rhombohedral RbLaAu$_{2}$Br$_{6}$ [R3, No. 146], with the lattice vectors of RbLaIn$_{2}$Br$_{6}$ by HSEsol -> calculated smallest direct gap 2.975 eV
rhombohedral AlTe [R3m, No. 160], at 6 gigapascals by TASK -> calculated smallest direct gap 3.128 eV
trigonal ZnS [P3m1, No. 156] by DD-RSH-CAM -> calculated smallest direct gap 4.138 eV [measured: ZnS (sphalerite, F-43m): band gap 3.6 eV]
YVO4 [I41/amd], +1.5% uniaxial strain along [001], other dimensions held by PBEsol -> calculated smallest direct gap 2.842 eV [measured: unstrained YVO4 (zircon, I41/amd): band gap 3.8 eV (single crystal, optical absorption and reflectance)]
tetragonal Ca$_{2}$TeF$_{2}$ [I4/mmm, No. 139], with the lattice vectors of Sr$_{2}$TeF$_{2}$ by HLE17 -> calculated smallest direct gap 2.566 eV
trigonal In$_{4}$Ga$_{2}$P$_{3}$As$_{3}$ [P3m1, No. 156], at 1 gigapascals by PBEsol (remark: doubtful: the gap is so narrow that the bands may be crossed or inverted) -> calculated smallest direct gap 0.063 eV
orthorhombic ordered GaP$_{0.6}$As$_{0.4}$ [Imm2, No. 44], with the lattice vectors of Al$_{5}$P$_{3}$As$_{2}$ by r2SCAN -> calculated smallest direct gap 1.643 eV [measured: GaP0.6As0.4 (alloy, F-43m): smallest direct gap 2.16 eV (polycrystal, 1e+17 carriers per cm³, 300 K, electroreflectance)]
orthorhombic ordered Cd$_{0.5}$Zn$_{0.5}$Te [Pmm2, No. 25], +2% (001) biaxial strain, out-of-plane dimension fixed by RS-DDH -> calculated smallest direct gap 1.542 eV
tetragonal NaCa$_{2}$AsO [P4/mmm, No. 123], with the lattice vectors of NaCa$_{2}$SbO by PBEsol -> calculated smallest direct gap 0.941 eV
tetragonal YTeCl [P4/nmm, No. 129] by vdW-DF2 -> calculated smallest direct gap 0.856 eV
orthorhombic Li$_{2}$GeSe$_{2}$Te [Imm2, No. 44], +1.5% (001) biaxial strain by HSE06 -> calculated smallest direct gap 1.922 eV
rhombohedral ordered Hg$_{0.75}$Cd$_{0.25}$Se [R3m, No. 160], with the lattice vectors of Hg$_{3}$ZnSe$_{4}$ by CAM-B3LYP -> calculated smallest direct gap 2.415 eV
rhombohedral Ca$_{2}$Y$_{4}$SO$_{7}$ [R3m, No. 160], with the lattice vectors of Ca$_{2}$In$_{4}$SO$_{7}$ by r2SCAN -> calculated smallest direct gap 3.836 eV
SrPbF6 [R-3], +4.5% shear strain between [1-100] and [11-20] by DD-r²SCANH+SOC -> calculated smallest direct gap 10.20 eV
NaBiTe2 [R-3m] by HSE06 -> calculated smallest direct gap 1.860 eV
GaAl2N3 [P63mc], at 16 GPa by PBEsol -> calculated smallest direct gap 3.684 eV [measured: GaAl2N3 (alloy, P63mc): band gap 4.87 eV (film, optical transmittance and reflectance)]
Ba4Cl3FAt4 [I-42m] by DD-RSH-CAM -> calculated smallest direct gap 5.100 eV
rhombohedral HfSe$_{2}$ [R-3m, No. 166], +1.5% (0001) biaxial strain by LDA -> calculated smallest direct gap 1.257 eV [measured: unstrained HfSe2 (1T, P-3m1): smallest direct gap 2.02 eV (reflectivity)]
shirokshinite (KNaMg$_{2}$Si$_{4}$O$_{10}$F$_{2}$) by HSEsol -> calculated smallest direct gap 7.171 eV
monoclinic Mo$_{2}$W$_{2}$Se$_{7}$S [Cm, No. 8], -1.5% uniaxial strain parallel to [001] by LDA -> calculated smallest direct gap 1.105 eV
CsRbTl2Hg2S4 [P2], -0.5% biaxial strain in the (001) plane by mTASK -> calculated smallest direct gap 3.429 eV
Cu3NbSe3Te [R3m] by HISS -> calculated smallest direct gap 2.761 eV
orthorhombic SbF$_{3}$ [Ama2, No. 40], at 2 gigapascals by GW (G0W0@PBEsol) -> calculated smallest direct gap 7.232 eV
trigonal KCdSbCl$_{6}$ [P312, No. 149], -3% (0001) biaxial strain by HISS+SOC -> calculated smallest direct gap 4.407 eV, energy relative to the unstrained cell 6.282 meV/atom, mean in-plane stress, positive in tension -1.055 GPa